C20H16Br2 in P-1 ((001) biaxial strain, ε = -0.75%) was studied in r2SCAN+D3(BJ), where its CBM effective mass equals 1.48 m₀.

Sr2YO3 in P-3m1 (P-3m1 configuration, 33% heteroatomic pairs) was studied in r2SCAN meta-GGA, where its cell length a equals 3.526 angstrom, its c equals 8.789 angstrom, its calculated density equals 5.479 g cm⁻³ and its mean nearest-neighbor separation equals 2.458 angstrom.

Within PET-OMAD-S (machine-learned potential), α-rhombohedral boron ((11-20) biaxial strain, ε = +2.4%) is found to have an E_strained − E_unstrained of 12.95 meV/atom and a ⟨σ_∥⟩ (tension positive) of 11.51 GPa.

Within PET-MAD-S 1.6 (machine-learned potential), Zn3N2 (zinc nitride) in Fmmm (uniaxial [001] strain of -3.6%) is found to have a volume per atom of 11.3 Å³ per atom.

Nb2CSe2 in R-3m was studied in vdW-DF3-opt1, where its density of states within about 0.2 eV of the Fermi energy equals 0.228 states/eV per atom.

Within DFT (PBEsol), ZrPtGe in Pnma is found to have a volume per atom of 16.8 Å³ per atom. Experimentally, it has a volume of 16.91 Å³/atom (295 K, diffraction).

YBa2Ag3O6 in P4/mmm (at 12 GPa) was studied in DFT (PBEsol), where its density of states within about 0.4 eV of the Fermi energy equals 0.098 states/eV per atom.

In4AlP4Sb in Imm2 was studied in HSEsol, where its calculated minimum vertical band gap equals 0.922 eV and its median optical transition energy equals 4.519 eV.

AuBGeS4 in I-4 (lattice parameters set to AgBGeS4 values) was studied in vdW-DF-cx, where its hole effective mass m_h* harmonically averaged over directions equals 1.533 m₀.

Within MACE-MPA-0 (machine-learned potential), Pt2Ni2GeSi3 in Pm (remark: without LO-TO splitting) is found to have a highest-frequency Γ mode without LO–TO splitting of 368 cm-1.

Within HSE12, Cd3Hg2S5 in Imm2 is found to have a calculated minimum vertical band gap of 1.597 eV.

Within WC, AuCdSb in P2_13 is found to have a density of states within about 0.4 eV of the Fermi energy of 0.422 states/eV per atom.